Simulation summary

1. Ga2AlP3 [P3m1], In substituting for Al (site 1 of 2), 1 in 8: r2SCAN calculated widest gap near the Fermi level 1.805 eV, calculated gap between filled and empty levels 1.805 eV
2. V5O12 [P1], neutral V vacancy (site 4 of 5), 34-atom cell: HSE06 (remark: doubtful: the cell, or its vacuum, may be too small for this result) calculated widest gap near the Fermi level 2.689 eV, calculated gap between filled and empty levels 2.689 eV, net spin moment of the cell 3 μB, largest spin moment on one atom 1.887 μB
3. orthorhombic RbK₂Cl₃ [Immm], Ba_K, 10% Ba substitution: r2SCAN calculated widest gap near the Fermi level 5.482 eV, calculated gap between filled and empty levels 0.000 eV
4. monoclinic In₂Ga₂Al₃N₇ [Cm], Mg_Al (site 3 of 3), 1/6 substitution: rev-vdW-DF2 (remark: doubtful: the moment doesn't fit the electron count, so bands are partly filled on this k-mesh) calculated widest gap near the Fermi level 1.461 eV, calculated gap between filled and empty levels 0.000 eV
5. tetragonal LiAgCl₂ [I-42d], S_Cl, 1/16 substitution: r2SCAN50 (remark: doubtful) calculated widest gap near the Fermi level 4.689 eV
6. triclinic In₂Te₃ [P1], Al_In (4-fold site), 1/14 substitution: DD-RSH-CAM (remark: doubtful: the cells may differ in a second way, such as a distortion that only some of them made, so their differences needn't come from the stated change) calculated widest gap near the Fermi level 1.057 eV, calculated gap between filled and empty levels 1.057 eV; vs measured: undoped In2Te3 (sphalerite, high-temperature, F-43m): band gap = 1.0 eV (298 K, approximate)
7. chalcopyrite MgSiP₂, W_Si, 1/10 substitution: evGW@r2SCAN calculated widest gap near the Fermi level 1.531 eV, calculated gap between filled and empty levels 0.441 eV; vs measured: undoped MgSiP2 (chalcopyrite, I-42d): band gap = 2.34 eV (UV-vis-NIR transmittance)
8. stannite Cu₂HgSiTe₄, Sb_Si, 1/5 substitution: HSE06 calculated widest gap near the Fermi level 0.551 eV, calculated gap between filled and empty levels 0.000 eV
9. orthorhombic Sr₃Sn₂O₇ [Cmcm], P_O (site 2 of 4), 1/14 substitution: DD-RSH-CAM (remark: doubtful: a hybrid seldom loses a moment, so this one has probably kept a false state from its start) calculated widest gap near the Fermi level 0.909 eV, calculated gap between filled and empty levels 0.000 eV, net spin moment of the cell 0.000 μB, largest spin moment on one atom 0.000 μB
10. orthorhombic MgSiN2 [Pna21]: HSE03 calculated widest gap near the Fermi level 5.310 eV, calculated gap between filled and empty levels 5.310 eV; vs measured: band gap = 5.6 eV (X-ray emission and absorption)
11. Pb7Se6Te [P-1], neutral Pb vacancy (site 4 of 4), 28-atom cell: rMS-RPBEl calculated widest gap near the Fermi level 0.740 eV, calculated gap between filled and empty levels 0.000 eV
12. monoclinic SrTiP₂O₈ [C2/c]: revPBE0 calculated widest gap near the Fermi level 5.346 eV, calculated gap between filled and empty levels 5.346 eV; vs measured: SrTiP2O8 (phase not stated): optical gap = 3.6 eV (UV absorption edge, UV-Vis absorption)
13. rhombohedral BiAlO3 [R3c], Ir substituting for Bi, 25% Ir: HSE06 calculated widest gap near the Fermi level 3.382 eV, calculated gap between filled and empty levels 3.382 eV
14. orthorhombic MgZn₃SeTe₃ [Pmm2]: PBEsol0 calculated widest gap near the Fermi level 2.718 eV, calculated gap between filled and empty levels 2.718 eV
15. trigonal FrAg₃S₂ [P-3m1], Cl_S, 1/12 substitution: HSE06 calculated widest gap near the Fermi level 1.122 eV, calculated gap between filled and empty levels 0.954 eV, net spin moment of the cell 1 μB, largest spin moment on one atom 0.143 μB
16. orthorhombic K₂Ag₂TiSe₄ [C222], Se_Ag[0] (site 2 of 2), 36-atom supercell: HSE06 calculated widest gap near the Fermi level 1.712 eV, calculated gap between filled and empty levels 0.464 eV, net spin moment of the cell 1 μB, largest spin moment on one atom 0.213 μB
17. Ag2AlAsS4 [P1], P substituting for As, 1 in 4: evGW0@PBEsol (remark: doubtful: the cells may differ in a second way, such as a distortion that only some of them made, so their differences needn't come from the stated change) calculated widest gap near the Fermi level 2.098 eV, calculated gap between filled and empty levels 2.098 eV
18. hexagonal CsGdS₂ [P6₃/mmc]: HSE06 calculated widest gap near the Fermi level 2.851 eV, calculated gap between filled and empty levels 2.851 eV, largest spin moment on one atom 6.864 μB
19. orthorhombic Ga₃AlP₄ [C222₁], In_Ga (site 1 of 2), 1/12 substitution: LDA calculated widest gap near the Fermi level 1.485 eV, calculated gap between filled and empty levels 1.485 eV
20. NaFeS2O8 [C2/m], Co substituting for Fe, 1 in 4: HISS (remark: not the ground state) calculated widest gap near the Fermi level 3.220 eV, calculated gap between filled and empty levels 3.220 eV, net spin moment of the cell 19 μB, largest spin moment on one atom 4.286 μB
21. monoclinic ZrICl [C2/m], Br_Cl, 8.33% Br substitution: r2SCAN+rVV10 calculated widest gap near the Fermi level 0.629 eV, calculated gap between filled and empty levels 0.629 eV
22. orthorhombic RbKAuSb [Amm2], Ni_Au, 1/8 substitution: HSE06 calculated widest gap near the Fermi level 1.552 eV, calculated gap between filled and empty levels 1.552 eV, net spin moment of the cell 1 μB, largest spin moment on one atom 0.979 μB
23. monoclinic Ga₃Al₃P₄As₂ [Pm], Se_As (next to 1 Al and 3 Ga), 1/4 substitution: TASK calculated widest gap near the Fermi level 2.116 eV, calculated gap between filled and empty levels 0.000 eV
24. rhombohedral K₃WO₃F₃ [R3]: r2SCAN calculated widest gap near the Fermi level 5.053 eV, calculated gap between filled and empty levels 5.053 eV; vs measured: K3WO3F3 (monoclinic, Cm): band gap = 4.3 eV (298 K, minimum energy of interband transitions)